DFT results

When triclinic C$_{12}$H$_{4}$F$_{4}$Br$_{2}$O$_{2}$ (P$\bar{1}$, No. 2) is calculated with LDA (remark: doubtful: the cell isn't fully relaxed), the volume per atom is 11.8 Å3/atom.

When monoclinic As$_{2}$Mo$_{2}$P (Cm, No. 8) is calculated with r2SCAN, the volume per atom is 17.0 Å3/atom.

When C18H12ClN3O3 (P-1) (at 2 GPa) is calculated with r2SCAN+D3(BJ), the volume per atom is 8.9 Å3/atom. In the lab, C18H12ClN3O3 (P-1) at ambient pressure shows a volume of 10.51 Å³/atom (293 K, diffraction).

When monoclinic BiGaNa (C2/m, No. 12) is calculated with PBEsol, the volume per atom is 28.4 Å3/atom.

When rhombohedral ClHSTi (R3m, No. 160) (biaxial ε$_{∥}$ = -0.8%, (0001) plane) is calculated with HSE06+D3, the volume per atom is 14.4 Å3/atom.

When Ba2ZnMoO6 (Fm-3m) is calculated with PBEsol, the volume per atom is 13.1 Å3/atom.

When PtCo4Ni3 (Pmm2) is calculated with EAM (force field), the volume per atom is 11.4 Å3/atom.

When Ti3SnO8 (P2) (+1.5% uniaxial strain along [100]) is calculated with GFN1-xTB (tight binding), the volume per atom is 9.1 Å3/atom.

When monoclinic C$_{4}$H$_{4}$N$_{8}$ (P2$_{1}$/c, No. 14) (under 4 GPa pressure) is calculated with rVV10, the volume per atom is 8.7 Å3/atom. Measurements on C4H4N8 (P21/c) at ambient pressure find a volume of 10.52 Å³/atom (293 K, diffraction).

We ran optB88-vdW on orthorhombic CH$_{3}$Cl (Cmc2$_{1}$, No. 36) (under 3 GPa pressure) and found that its volume per atom is 9.7 Å3/atom.

When orthorhombic Al$_{3}$NiY (Pnma, No. 62) (-0.75% axial strain in the [010] direction) is calculated with PET-OMAD-S (machine-learned potential), the volume per atom is 17.0 Å3/atom.

When tetragonal Al$_{4}$Mn (I4/m, No. 87) is calculated with HSE06 (remark: doubtful), the volume per atom is 16.1 Å3/atom.

We ran r2SCAN on rhombohedral O$_{8}$Sr$_{3}$Ta$_{2}$ (R$\bar{3}$m, No. 166) and found that its volume per atom is 15.8 Å3/atom.

We ran PET-OMat-S (machine-learned potential) on orthorhombic Co$_{2}$IrMo$_{2}$Pt$_{3}$ (Pmm2, No. 25) and found that its volume per atom is 14.3 Å3/atom.

When C4H12Si (Pnma) is calculated with HSE06+D3, the volume per atom is 9.3 Å3/atom.

When orthorhombic Mg$_{4}$Pt$_{2}$SrY (Amm2, No. 38) is calculated with HSE06, the volume per atom is 23.2 Å3/atom.

We ran r2SCAN on tetragonal As$_{2}$CeCoNi (P4/nmm, No. 129) (-3.6% axial strain in the [110] direction) and found that its volume per atom is 15.8 Å3/atom.

We ran r2SCAN+SOC on Hf6MoCu (Pmmm) and found that its volume per atom is 19.8 Å3/atom.

We ran PBEsol on Sr2SnO4 (P42/ncm) (+1% uniaxial strain along [001]) and found that its volume per atom is 14.9 Å3/atom.

We ran PET-OMat-S (machine-learned potential) on tetragonal FeGa$_{5}$Y (P4/mmm, No. 123) and found that its volume per atom is 17.6 Å3/atom.

We ran HSE06 on scheelite-type calcium molybdenum oxide (I4$_{1}$/a, No. 88) (under 2 GPa pressure) and found that its volume per atom is 12.8 Å3/atom. In experiments on CaMoO4 (I41/a) at ambient pressure, the volume is 12.98 Å³/atom (diffraction).

When beta′-molybdic oxide is calculated with PBEsol, the volume per atom is 13.6 Å3/atom. In the lab, MoO3 (P21/c) shows a volume of 13.18 Å³/atom (diffraction).

When hexagonal Cu$_{2}$SnZr (P6$_{3}$/mmc, No. 194) (biaxial ε$_{∥}$ = -3.6%, (0001) plane) is calculated with PET-OMat-S (machine-learned potential), the volume per atom is 16.6 Å3/atom.

We ran PET-MAD-S 1.6 (machine-learned potential) on tetragonal AsY$_{2}$ (P4/nmm, No. 129) and found that its volume per atom is 25.1 Å3/atom.

We ran r2SCAN on Al5N3As2 (C2) and found that its volume per atom is 14.3 Å3/atom.

We ran PET-MAD-S 1.6 (machine-learned potential) on cubic lead metastannate (PbSnO$_{3}$) (Fd$\bar{3}$m, No. 227) (under 6 GPa pressure) and found that its volume per atom is 14.4 Å3/atom. Measurements on PbSnO3 (Fd-3m) at ambient pressure find a volume of 15.39 Å³/atom (diffraction).

When triclinic C$_{6}$H$_{2}$B$_{2}$F$_{2}$Se$_{4}$ (P$\bar{1}$, No. 2) is calculated with r2SCAN+D3(BJ)-ATM, the volume per atom is 16.1 Å3/atom.

We ran r2SCAN on monoclinic Cd$_{4}$SSe$_{3}$TeZn (C2, No. 5) (+1.6% axial strain in the [010] direction) and found that its volume per atom is 28.1 Å3/atom.

We ran r2SCAN on Zr2PdSi2 (Immm) (+3% uniaxial strain along [010]) and found that its volume per atom is 17.2 Å3/atom.

We ran r2SCAN+SOC on K4Mg4As2BiSb (I4mm) and found that its volume per atom is 29.7 Å3/atom.

When TiWRu3Co3 (P-4m2) is calculated with r2SCAN, the volume per atom is 12.7 Å3/atom.

When orthorhombic AgAl$_{3}$Y$_{4}$ (Pmm2, No. 25) is calculated with PET-OMat-S (machine-learned potential), the volume per atom is 24.7 Å3/atom.